orthorhombic Al9WNbZr [Fmm2] by PBEsol => volume 15.8 Å³ per atom
tetragonal CoIn4 [I4/mmm] by HSE06 => volume 21.7 Å³ per atom
orthorhombic Tl2AlZn3Y3La3 [Imm2] by vdW-DF => volume 27.9 Å³ per atom
rhombohedral ordered Hg0.2Zn0.8Te [R3m], uniaxial strain ∥ [1-100]: +3% by HSE06 => volume 30.6 Å³ per atom
tetragonal Cd4CsP2As [P4/mmm] by PBEsol => volume 25.8 Å³ per atom
La2O3 [Pbcn] by HSE06 => volume 17.1 Å³ per atom [expt.: La2O3 (Ia-3): volume 18.62 Å³/atom (diffraction)]
orthorhombic MgSn3O4 [Amm2] by rVV10 => volume 18.5 Å³ per atom
orthorhombic Ga3SbNAs3 [Pmm2] by PET-OMat-S (machine-learned potential) => volume 22.2 Å³ per atom
cubic AlRhZrMg [F-43m] by PET-OMat-S (machine-learned potential) => volume 16.9 Å³ per atom
tetragonal InHCl [I4/mmm], at p = 4 GPa by r²SCAN (remark: doubtful: two programs disagree under PBEsol) => volume 19.9 Å³ per atom
cubic Cu7Ag [Fm-3m] by GFN1-xTB (tight binding) => volume 14.6 Å³ per atom
orthorhombic PdPtHf2 [Cmmm] by optB88-vdW => volume 18.3 Å³ per atom
orthorhombic W3Nb2Ta [Amm2] by LDA => volume 16.2 Å³ per atom
tetragonal ZnCs2H4 [I4/mmm] by rev-vdW-DF2 => volume 18.4 Å³ per atom
anatase (TiO2), -2% (100) biaxial strain by r²SCAN => volume 11.2 Å³ per atom [expt.: unstrained TiO2 (I41/amd): volume 11.37 Å³/atom (298 K, diffraction)]
monoclinic In5N2AsSb2 [Cm] by LDA => volume 23.7 Å³ per atom
Li3Cu2 [Fmmm] by BEEF-vdW => volume 15.1 Å³ per atom
orthorhombic InAl7Cu2Ag2 [Fmm2] by vdW-DF2 => volume 19.8 Å³ per atom
orthorhombic CuIrMoV [Pmmm] by MS-PBEl => volume 13.5 Å³ per atom
orthorhombic AlGaCuHf [Pmmm] by PBEsol => volume 15.5 Å³ per atom
Ag2TiSeTe2 [Cmc21] by HSE06 => volume 29.7 Å³ per atom
NiAs-type CuSn, +2% (0001) biaxial strain by HSE06 => volume 19.5 Å³ per atom [expt.: unstrained CuSn (P63/mmc): volume 19.33 Å³/atom (diffraction)]
orthorhombic Ti2Hf2CN2 [Imm2] by HSE06 => volume 12.3 Å³ per atom
tetragonal MgK2GeTe4 [I-42m] by TM => volume 31.9 Å³ per atom
SrLiBi [P-6m2] by PET-OMat-S (machine-learned potential) => volume 30.9 Å³ per atom
YWO4 [Cmmm], -3% biaxial strain in the (001) plane by BEEF-vdW => volume 12.9 Å³ per atom
trigonal Nb2Ta3CN4 [P3m1] by SevenNet-l3i5 (machine-learned potential) => volume 11.1 Å³ per atom
tetragonal Mg2BaP2 [I4/mmm] by r²SCAN => volume 24.1 Å³ per atom
A15 IrTi3 by r²SCAN => volume 15.6 Å³ per atom [expt.: volume 15.64 Å³/atom (diffraction)]
tetragonal PdIr3Y4 [P4/mmm] by r²SCAN => volume 20.2 Å³ per atom
monoclinic ordered Zr0.5Ti0.5O2 [C2], -3% (001) biaxial strain by MS-PBEl => volume 12.9 Å³ per atom
tetragonal Mg3AuPt2 [P4/mmm], at p = 3 GPa by LDA => volume 15.2 Å³ per atom